First-principles data

We ran PBE on the (010) surface plane of TiIrSi2 (space group P21/m) (6.0 Å film) and found that its electronic DOS in a window of about ±0.2 eV centered on the Fermi energy is 0.702 states/eV per atom.
We ran PBE on the (111) surface of Al3Co (space group Pm-3m) (8.6 Å film) and found that its electronic DOS in a window of about ±0.2 eV centered on the Fermi energy is 0.545 states/eV per atom.
We ran LDA on C54 TiSi2 (space group Fddd) and found that its electronic DOS in a window of about ±0.2 eV centered on the Fermi energy is 0.368 states/eV per atom.
We ran PBE on Co2B (space group I4/mcm) and found that its electronic DOS in a window of about ±0.2 eV centered on the Fermi energy is 1.026 states/eV per atom, its degree of spin polarisation around EF is -49.58 % and its maximum site-projected spin moment is 1.047 μ_B. Measurements on Co2B (I4/mcm) find an ordered moment of 0.764 μB (for Co, saturation magnetization).
When the (111) surface of W (space group Im-3m) (4.6 Å film) is calculated with PBE (remark: doubtful), the electronic DOS in a window of about ±0.2 eV centered on the Fermi energy is 0.594 states/eV per atom.
When the (10-10) surface plane of MoN (space group P63/mmc) (4.9 Å film) is calculated with PBE, the electronic DOS in a window of about ±0.2 eV centered on the Fermi energy is 0.508 states/eV per atom.
We ran PBE on the (10-11) surface of IrPd (space group R-3m) (7.1 Å film) and found that its electronic DOS in a window of about ±0.2 eV centered on the Fermi energy is 1.450 states/eV per atom.
When the (111) surface of Au3Li (space group Pm-3m) (9.2 Å film) is calculated with r2SCAN+D3(BJ) (remark: doubtful), the electronic DOS in a window of about ±0.2 eV centered on the Fermi energy is 0.261 states/eV per atom.
We ran r²SCAN on the (100) surface plane of D023 ZrAl3 (6.0 Å film) and found that its electronic DOS in a window of about ±0.2 eV centered on the Fermi energy is 0.593 states/eV per atom.
We ran PBEsol on ZrNiSi2 (space group Pmn21) and found that its electronic DOS in a window of about ±0.2 eV centered on the Fermi energy is 0.304 states/eV per atom.
We ran PBEsol on the (001) surface plane of Ta2WSi6 (space group C222) (19.6 Å film) and found that its electronic DOS in a window of about ±0.2 eV centered on the Fermi energy is 0.496 states/eV per atom.
When Ge (space group P63/mmc) is calculated with PBEsol, the electronic DOS in a window of about ±0.2 eV centered on the Fermi energy is 0.441 states/eV per atom and the Fermi-surface average of vF is 12.49 10⁵ m/s.
We ran PBE on the (10-10) surface of Pt2Al3 (space group P-3m1) (10.9 Å film) and found that its electronic DOS in a window of about ±0.2 eV centered on the Fermi energy is 0.288 states/eV per atom.
We ran PBEsol on the (0001) surface of AuAg3 (space group P63/mmc) (9.4 Å film) (remark: doubtful) and found that its electronic DOS in a window of about ±0.2 eV centered on the Fermi energy is 0.218 states/eV per atom.
When the (110) surface plane of AuCu I (6.2 Å film) is calculated with r²SCAN (remark: doubtful), the electronic DOS in a window of about ±0.2 eV centered on the Fermi energy is 0.355 states/eV per atom.
When the (100) surface plane of BaFe2S4 (space group I4/m) (3.6 Å film) is calculated with r²SCAN (remark: doubtful), the electronic DOS in a window of about ±0.2 eV centered on the Fermi energy is 1.354 states/eV per atom.